crystal, space group, system, method, result, measured
Ta3BeB5(10-11) slab, P-62m, -, r2SCAN, specific surface energy 2.92 J/m2, -
SrMnGe, P4/nmm, compare: elements, LDA, V_0 (LDA) 21.51 Å^3/atom; E_form calculated within the LDA -0.244 eV atom⁻¹; maximum local magnetic moment (LDA) 2.80 μB, volume = 24.26 Å³/atom (diffraction)
In2AlAs3, C222_1, -, r2SCAN+rVV10, total magnetic moment per atom 0.00 Bohr magnetons per atom, -
Ca2BeZn3P4, P-3m1, -, evGW0 from r2SCAN, minimum vertical QP gap in eigenvalue-only self-consistent GW with fixed W (evGW0) 1.77 eV, -
LaScSe3, Pnma, -, HSE06, calculated direct band gap 2.24 eV; bandgap calculated with spin–orbit coupling (SOC) 2.11 eV, -
VP2O7, I2_12_12_1, -, r2SCAN, calculated density 2.91 g/cm³; signed distance to the hull of all other phases (positive above) 26 meV atom⁻¹; crystal binding energy relative to isolated atoms 5.54 eV atom⁻¹, -
InGa3N4, Pmc2_1, -, "the study of doping limits (r2SCAN, against HSE06's band edges)", p-type doping limit relative to the valence band maximum 0.12 eV; n-type doping limit below the conduction band minimum -1.41 eV; larger of the doping-limit offsets E_C − E_lim(n) and E_lim(p) − E_V 0.12 eV, -
CaAg4PbBi2Cr16O56, I4, -, r2SCAN, calculated density 4.07 g/cm³; signed distance to the hull of all other phases (positive above) 22 meV atom⁻¹; crystal binding energy relative to isolated atoms 4.58 eV atom⁻¹, -
LiRuAl2(210) slab, Fm-3m, -, PBEsol, specific surface energy 1.83 J/m2, -
ZrVGe, P4/nmm, (111) surface, r2SCAN, work function 4.31 eV, -
LiAlS2, R-3m, -, HSE06, calculated direct band gap 4.08 eV, -
LuBiMg2O6, P-1, -, HSE06, calculated band gap E_g 3.20 eV, -
Ba4Bi2O, I4mm, -, r2SCAN+rVV10, volume per atom 37.1 Å^3/atom, -
MgNi4O5, P63/mmc, neutral Ni vacancy, r2SCAN+U, change in total supercell magnetisation on introducing a vacancy 0.00 μB, -
Cd3ZnP8, P2_1, -, r2SCAN, calculated density 4.02 g/cm³; signed distance to the hull of all other phases (positive above) 11 meV atom⁻¹; crystal binding energy relative to isolated atoms 2.87 eV atom⁻¹, -
BiSbClF7, P-1, -, HSE06, calculated band gap E_g 4.95 eV, -
Ba3AlO5, I4/mcm, -, r2SCAN, elongation of the equilibrium crystal shape 1.15; flatness of the equilibrium crystal habit 1; percentage of total facet area from the dominant form in the equilibrium morphology 53 %; Wulff-shape surface energy Σγ_hkl A_hkl/ΣA_hkl 0.68 J/m2; formation energy ΔE_f for a 5 nm crystallite -2.750 eV atom⁻¹; sphericity of the Wulff shape 0.94, -
Co2Si-type Ni2Ge, -, -, r2SCAN, calculated density 9.10 g/cm³; crystal binding energy relative to isolated atoms 4.65 eV atom⁻¹; total density of states (TDOS) at E_F 0.506 per eV per atom, -
CuMgSiPN4, I-4, -, an optimally tuned hybrid (PBE-based), tuned percentage of short-range HF exchange 27.2 %; position variance ⟨r²⟩ − ⟨r⟩² of the tuning Wannier function 2.62 Å², -
Zn2GaVN4, Pbca, gap: HSE06, "the Bethe-Salpeter equation (on r2SCAN's bands, from HSE06's gap)", "E_opt (lowest bright exciton, band gap from HSE06) 2.88 eV", -
Ir5Sn4Po2, P-3m1, -, r2SCAN, volume per atom 21.8 Å^3/atom, -
Ga4Si9P10Te3, Pm-3, -, r2SCAN+rVV10, modulus of rigidity 56 GPa; Young's modulus of elasticity 140 GPa, -
In4TiO8, R3, -, r2SCAN, modulus of rigidity 51 GPa; Young's modulus of elasticity 135 GPa, -
tetragonal MgF2, -, -, HSE06, calculated band gap E_g 9.54 eV, band gap = 12.0 eV